First-principles data

chalcopyrite CuGaSe2 by HSE06 → calculated minimum direct energy gap 1.35 eV; vs expt.: band gap = 1.71 eV (chalcopyrite)
TeIBr [Pnma] by optB86b-vdW → mean atomic volume 35.0 Å³ per atom
ZnP5S3 [P-1] by r²SCAN+rVV10 → total magnetic moment per atom 0.00 Bohr magnetons per atom
Lu2SnC [P63/mmc], wavelength: 633, thickness: 10 by r²SCAN+rVV10, from the optical spectrum → free-carrier plasma energy 4.71 eV
K2MgBeF6 [Fm-3m] by r²SCAN → calculated electronic band gap 8.79 eV
Cs2As4O7 [Pmma] by HSE06 → calculated electronic band gap 4.12 eV
BiCl3 [R-3] by r²SCAN+D4 → total magnetic moment per atom 0.00 Bohr magnetons per atom
NaHSe [R3m] by PBE → formation enthalpy -0.58 eV atom⁻¹; vs expt.: NaHSe (II, R-3m): formation enthalpy = -116.3 kJ/mol
BaCu2 [P6/mmm] by r²SCAN, from the optical spectrum → free-carrier plasma energy 4.12 eV
Zr2Pt2InSb [P-4m2] by r²SCAN → formation enthalpy -1.10 eV atom⁻¹
Cu6WSiSe8 [F-43m] by r²SCAN → minimum direct band gap in r2SCAN (starting point of the model) 1.07 eV
PbNiF8 [P-1] by r²SCAN+rVV10 → mass per unit volume 5.77 g/cm³, energy above the lowest-energy combination of other phases 3 meV atom⁻¹, cohesive energy Ec 3.37 eV atom⁻¹
Th3Ru [Pnma] by r²SCAN → formation enthalpy -0.31 eV atom⁻¹
Si2B3O4N3 [P1] by r²SCAN, static, by perturbation theory → static powder SHG coefficient 2.97 pm/V, zero-frequency NLO coefficient d for co-polarized fields, maximized over direction 5.61 pm/V
Ta3NiH4 [P4/mmm] by r²SCAN → formation enthalpy -0.11 eV atom⁻¹
ordered K0.5Li0.5CdBi [P-3m1] by r²SCAN → total magnetic moment per atom 0.00 Bohr magnetons per atom
KNH2 [P2_1/m] by r²SCAN+D3 → formation enthalpy -0.46 eV atom⁻¹; vs expt.: formation enthalpy = -129 kJ/mol (298 K)
Tm2Ir5B4 [Fmmm] by r²SCAN (remark: 4f levels left out) → calculated electronic band gap 0.00 eV
Mo5Ge3 [I4/mcm] by PBE → mass per unit volume 9.48 g/cm³, cohesive energy Ec 5.45 eV atom⁻¹, density of states at the Fermi level 0.58 per eV per atom
yavapaiite-type BaTi(PO4)2 by HSE06 → calculated electronic band gap 4.51 eV; vs expt.: BaTi(PO4)2 (phase not stated): band gap = 3.8 eV (298 K)
SnBr2 [Pnma] by optB86b-vdW → mean atomic volume 30.8 Å³ per atom
CaGe3HCl5 [P3m1] by vdW-DF-cx → mean atomic volume 25.5 Å³ per atom
Cu2HgSiS4 [Pmn2_1] by HSE06 → calculated electronic band gap 1.69 eV
Cs3LaI4Br2 [P-4] by DD-r²SCANH with spin-orbit coupling → calculated electronic band gap 5.52 eV